## Li3Pb (Fm-3m), neutral lead vacancy (V_Pb), supercell of 32 atoms
PBE+D3(BJ) results
density of electronic states g(E) within roughly 0.4 eV on either side of the Fermi level: 0.324 states/eV per atom

## W3NbSe2Te6 (Pm), two-dimensional (2D) nanosheet, 1L
r²SCAN+rVV10 results
density of electronic states g(E) within roughly 0.2 eV on either side of the Fermi level: 0.229 states/eV per atom

## Ti2GeO6 (C222)
GGA-PBEsol results
mean atomic volume: 18.8 Å³/atom

## hexagonal diamond elemental tin (P6_3/mmc), (0001) surface plane, 3.9 Å layer with hydrogen surface passivation
GGA-PBE results
EA: 4.46 eV

## HfSnSiGeO8 (I-4m2)
GGA-PBE results
harmonic mean of the directional hole effective masses: 2.279 m₀

## Sc2In2Al3GaO12 (R3)
LDA results
remark: doubtful: it includes the strain energy of another functional's geometry
formation energy from the elements: -2.94 eV per atom

## GaAl3 (Cmmm), mercury dopant on an aluminum site (Hg_Al) (next to 8 Al and 4 Ga), 1 out of 24
SevenNet-0 (machine-learned potential) results
substitutional energy: 0.37 eV

## chalcopyrite silver indium disulfide (I-42d), (110) surface plane, 8.2 Å thick
GGA-PBE results
remark: doubtful: it includes the strain energy of another functional's geometry
E_surf: 0.33 J m-2

## Ge3SiO8 (Immm), neutral oxygen vacancy (V_O) (site 2 of 3), 36-atom host supercell, chemical potentials taken from the elemental phases
GGA-PBE results
defect formation energy: 4.29 eV

## Bi4Sb2S9, two-dimensional (2D) nanosheet
GGA-PBEsol results
formation energy from the elements: -0.33 eV per atom

## LaGdH6 (R-3m)
GGA-PBEsol results
density of electronic states g(E) within roughly 0.4 eV on either side of the Fermi level: 0.134 states/eV per atom
spin polarisation near the Fermi level: -81.31 %
largest local magnetic moment (spin contribution): 6.884 μB

## magnesium indium selenide (MgIn2Se4) (R-3m), two-dimensional (2D) nanosheet, 2-layer slab
rev-vdW-DF2 results
theoretical band-gap energy: 0.46 eV

## Cd2Zn2SnGeO8 (Pmm2)
PW91 results
CBM effective mass: 0.17 m₀

## AgAuSn (I4mm), (100) surface plane, 3.7 Å thick
revPBE results
remark: doubtful: it includes the strain energy of another functional's geometry
E_surf: 0.64 J m-2

## CdSnS3 (R-3)
GGA-PBE results
wavenumber of the lowest-lying optical phonon at the Brillouin zone centre (negative if imaginary): 31.85 cm-1

## Ru2Ir (C2/m)
GGA-PBE results
mean atomic volume: 14.0 Å³/atom

## NiPt2Pd3Si3 (Amm2)
PET-OMat-S (machine-learned potential) results
polycrystalline transverse sound velocity: 1.667 km/s
θD from elastic constants: 233.5 K

## Sr2MgB2S6 (C2/m)
PET-OMAD-S+D3(BJ) (machine-learned potential) results
formation energy from the elements: -1.37 eV per atom

## YSc2In2N5 (R-3m), neutral In-on-Sc antisite, 30-atom cell, from the pure elements
GGA-PBE results
remark: doubtful: it includes the strain energy of another functional's geometry
defect formation energy: 4.75 eV

## TiS2 (P-3m1), sheet, 2 layers
optB86b-vdW results
remark: doubtful: the average over energy may be far from the value at the Fermi level itself, and can even change the other way
density of electronic states g(E) within roughly 0.2 eV on either side of the Fermi level: 0.148 states/eV per atom

## PtNi3 (Cmmm)
LDA results
remark: doubtful
total magnetic moment per atom: 0.56 μB/atom
expt.: Ni0.75Pt0.25 (alloy): saturation moment per atom 0.44 μB

## W3MoSe6Te2 (P3m1), As substituting for Se (site 1 of 6), 1 in 18
PBE+D3(BJ) results
unit cell dimension a: 3.335 Å
c lattice constant: 25.88 Å
⟨dNN⟩ (dopant site, 3-fold coordination): 2.536 Å
ΔV_atom/V_atom: -0.422 %

## Hg4ZnTe5 (Cm), neutral tellurium vacancy (V_Te) (site 2 of 5), supercell of 30 atoms
GGA-PBEsol results
mean outward displacement of first-shell atoms from the defect site: -0.108 Å
maximum atomic displacement in the host lattice: 1.925 Å

## Al2InGa3N6 (P31m)
GGA-PBE results
CBM effective mass: 0.21 m₀

## GeSb2Te4 (R3m), sheet, 1 layer
HSE results
theoretical min. direct gap: 0.758 eV

## Cd3SSeTe (Imm2), (010) surface plane, 8.9 Å thick
GGA-PBE results
IP: 5.43 eV

## WGeSi (I4mm), (100) surface, 8.1 Å film
GGA-PBEsol results
density of electronic states g(E) within roughly 0.2 eV on either side of the Fermi level: 0.548 states/eV per atom

## manganese selenophosphate (MnPSe3) (R-3)
LDA results
remark: not the ground state
density of electronic states g(E) within roughly 0.2 eV on either side of the Fermi level: 0.416 states/eV per atom
spin polarisation near the Fermi level: 47.16 %
largest local magnetic moment (spin contribution): 4.201 μB
expt.: ordered moment 4.67 μB (for Mn, give or take 0.15, at 15 K, by neutron total scattering, on a powder)

## Co2NiSi6 (P-3m1), (11-20) surface, 5.6 Å film
PET-OMat-S (machine-learned potential) results
E_surf: 1.57 J m-2

## wurtzite cadmium monoxide, at a (0001) biaxial strain of -1%
r²SCAN0 results
theoretical largest gap near EF: 2.011 eV
theoretical HOMO-LUMO energy gap ΔEHL: 2.011 eV
expt.: unstrained CdO (rocksalt, Fm-3m): band gap 0.84 eV (300 K, indirect)

## TaNbN2 (P-6m2)
PET-OMat-S (machine-learned potential) results
wavenumber of the lowest-lying optical phonon at the Brillouin zone centre (negative if imaginary): 159.0 cm-1

## Nb2MoSi6 (C222), (001) surface plane, 19.6 Å thick
optB86b-vdW results
electron work function: 4.09 eV